C9H9CuIN3 (P-1): theory against experiment

### Volume
| source | value | notes |
|---|---|---|
| r2SCAN+rVV10 | 10.93 Å³/atom | calculated |
| expt. | 11.33 Å³/atom | 100 K, diffraction |